Computed values

Compound; Symmetry; Case; measured; Functional; Remark; Result
chalcopyrite silver aluminum selenide; -; -; band gap 2.55 eV; HSE06@PBE; -; "calculated widest gap near the Fermi level 2.196 eV; calculated gap between filled and empty levels 2.196 eV"
MgCdZn2O4; Pm, monoclinic; Ga-on-Zn substitution (site 2 of 2), on 1 of 8 sublattice sites; -; r2SCAN+rVV10; -; "calculated widest gap near the Fermi level 1.159 eV; calculated gap between filled and empty levels 0.000 eV"
MnBi2Te4; R-3m, rhombohedral; -; band gap 0.17 eV (single crystal, 30 K, infrared interband onset); LDA; -; "calculated widest gap near the Fermi level 0.402 eV; calculated gap between filled and empty levels 0.402 eV"
rock-salt barium oxide; -; -; band gap 3.98 eV (NaCl structure, 2 K, direct, at X); HSE; -; "calculated widest gap near the Fermi level 3.350 eV; calculated gap between filled and empty levels 3.350 eV"
TiSiC2; R3m, rhombohedral; -; -; GGA-PBEsol; -; "calculated widest gap near the Fermi level 1.263 eV; calculated gap between filled and empty levels 1.263 eV"
ordered Mg0.2Zn0.8Te; Cm, monoclinic; -; -; r²SCAN; -; "calculated widest gap near the Fermi level 1.828 eV; calculated gap between filled and empty levels 1.828 eV"
Bi2OS2; -; sheet; -; WC; -; "calculated widest gap near the Fermi level 0.871 eV; calculated gap between filled and empty levels 0.871 eV"
ZnTe (zinc telluride); I-4m2, tetragonal; neutral Te on the Zn site, biaxial ε_∥ = -1% on (001), 32 atoms/cell; undoped ZnTe (F-43m): band gap 2.26 eV (bulk); PBE0; -; "calculated widest gap near the Fermi level 2.517 eV; calculated gap between filled and empty levels 2.517 eV"
Sc2TiSiO7; Cm, monoclinic; neutral vacant O site (site 4 of 5), 33 atoms per supercell; -; PBE0; -; "calculated widest gap near the Fermi level 3.496 eV; calculated gap between filled and empty levels 3.022 eV"
GeSi2; P3m1, trigonal; Ga-on-Si substitution (next to 3 Ge and 1 Si), on 1 of 16 sublattice sites; -; GFN1-xTB (tight binding); -; "calculated widest gap near the Fermi level 0.313 eV; calculated gap between filled and empty levels 0.000 eV"
MgZnSi2O6; R3; V substituting for Si (site 1 of 2), 12.5% V; -; HSE03; doubtful; calculated widest gap near the Fermi level 2.946 eV
Al2SiO5; Cmcm, orthorhombic; neutral Al on the Si site, 48 atoms per supercell; undoped Al2SiO5 (Pnma): band gap 9.1 eV (single crystal, XPS valence edge plus core-level electron energy loss onset); HSE; -; "calculated widest gap near the Fermi level 6.666 eV; calculated gap between filled and empty levels 0.716 eV; net spin moment of the cell 0.992 μB; largest spin moment on one atom 0.268 μB"
Mg3Zn3S5Se; P3m1, trigonal; neutral vacant Se site, 48 atoms per supercell; -; PBE+D3; -; "calculated widest gap near the Fermi level 1.530 eV; calculated gap between filled and empty levels 1.530 eV"
NaCl-type tin telluride; -; Ge-on-Sn substitution, on 1 of 16 sublattice sites; undoped SnTe (rock salt, Fm-3m): band gap 0.18 eV; r2SCAN+rVV10; doubtful: the cells may differ in a second way, such as a distortion that only some of them made, so their differences needn't come from the stated change; "calculated widest gap near the Fermi level 0.318 eV; calculated gap between filled and empty levels 0.318 eV"
ordered GaP0.5As0.5; R3m, rhombohedral; -; GaP0.5As0.5 (alloy, F-43m): band gap 2.05 eV; GGA-PBEsol; -; "calculated widest gap near the Fermi level 1.155 eV; calculated gap between filled and empty levels 1.155 eV"
Bi2Sb2SeTe5; -; neutral Se on the Te site (next to 1 Bi and 2 Sb) in a sheet, 20 atoms per supercell; -; PBE0@PBE; -; "calculated widest gap near the Fermi level 1.568 eV; calculated gap between filled and empty levels 1.568 eV"
ordered Hf0.5Zr0.5O2; Pban, orthorhombic; -; -; LDA; -; "calculated widest gap near the Fermi level 4.083 eV; calculated gap between filled and empty levels 4.083 eV"
TiO2-II; Pbcn; Pd substituting for Ti, 1 in 8; TiO2 (Pbcn): optical gap 3.18 eV (nanostructure, roughly, taken as an indirect gap, at an unstated temperature, by EELS and diffuse reflectance, on a nanocrystalline powder); r²SCAN; -; "calculated widest gap near the Fermi level 1.510 eV; calculated gap between filled and empty levels 1.510 eV"
MgCdSSe; R3m, rhombohedral; P-on-S substitution, on 1 of 7 sublattice sites; -; vdW-DF-C09; -; "calculated widest gap near the Fermi level 1.369 eV; calculated gap between filled and empty levels 0.079 eV"
ordered GeS0.5Se0.5; Pmn21, orthorhombic; at a (010) biaxial strain of +2.4%, indices referred to the ordered structure's axes; unstrained GeS0.5Se0.5 (alloy, Pnma): band gap 1.38 eV (polarised absorption and photoreflectance); r²SCAN; -; "calculated widest gap near the Fermi level 1.400 eV; calculated gap between filled and empty levels 1.400 eV"
InGaAl4N6; Cm, monoclinic; neutral Cu interstitial defect, 36 atoms per supercell; -; GGA-PBEsol; -; "calculated widest gap near the Fermi level 1.752 eV; calculated gap between filled and empty levels 0.000 eV"
ordered Cd0.8Hg0.2S; Cm, monoclinic; -; -; r²SCAN; -; "calculated widest gap near the Fermi level 0.723 eV; calculated gap between filled and empty levels 0.723 eV"
ordered Sn0.5Ge0.5S; Pmn21, orthorhombic; -; -; PBE0@PBE; -; "calculated widest gap near the Fermi level 1.810 eV; calculated gap between filled and empty levels 1.810 eV"
Si4N4SeO; Cm, monoclinic; neutral N self-interstitial, 30 atoms per supercell; -; GGA-PBEsol; -; "calculated widest gap near the Fermi level 1.891 eV; calculated gap between filled and empty levels 0.956 eV"
LiPF6 (lithium hexafluorophosphate); R-3, rhombohedral; neutral Li self-interstitial, 32-atom supercell, +3% in-plane biaxial strain, (0001)-oriented in the ordered crystal's frame; -; HSE06@PBE; -; "calculated widest gap near the Fermi level 4.910 eV; calculated gap between filled and empty levels 2.291 eV; net spin moment of the cell 1 μB; largest spin moment on one atom 0.338 μB"
ordered WS0.25Se1.75; P3m1, trigonal; -; -; RPBE; -; "calculated widest gap near the Fermi level 0.766 eV; calculated gap between filled and empty levels 0.766 eV"
Mn2V2O7 (manganese pyrovanadate); C2/m, monoclinic; -; "band gap 1.75 eV (beta, monoclinic thortveitite-like, powder, UV-vis diffuse reflectance); Mn2V2O7 (alpha, triclinic, P-1): ordered moment 5.19 μB (single crystal, for Mn, 4 K, single-crystal neutron diffraction refinement)"; HSE; -; "calculated widest gap near the Fermi level 0.956 eV; calculated gap between filled and empty levels 0.956 eV; largest spin moment on one atom 3.971 μB"
Pb3ZrTi2O9; P4mm, tetragonal; F-on-O substitution (site 6 of 6), on 1 of 18 sublattice sites; -; HSEsol; -; "calculated widest gap near the Fermi level 2.688 eV; calculated gap between filled and empty levels 0.000 eV"
ordered Si0.5Ge0.5; P3m1, trigonal; -; Si0.5Ge0.5 (alloy, amorphous): optical gap 1.45 eV (film, hydrogenated a-Si,Ge:H, about 50 at.% Ge, glow discharge, Tauc plot); PBE0; -; "calculated widest gap near the Fermi level 2.088 eV; calculated gap between filled and empty levels 2.088 eV"
ordered Sn0.2Si0.8C; P3m1, trigonal; N-on-C substitution (site 1 of 5), on 1 of 20 sublattice sites; -; GFN1-xTB (tight binding); -; "calculated widest gap near the Fermi level 0.752 eV; calculated gap between filled and empty levels 0.000 eV"
SnSiO4; Cmmm; neutral Si vacancy, under +1.5% of biaxial strain in the (001) plane ({001} on the underlying tetragonal axes), 24-atom cell; -; LDA; -; "calculated widest gap near the Fermi level 1.804 eV; calculated gap between filled and empty levels 0.000 eV"
gamma-HMnO2; P21/c; -; -; r²SCAN; -; "calculated widest gap near the Fermi level 1.376 eV; calculated gap between filled and empty levels 1.376 eV"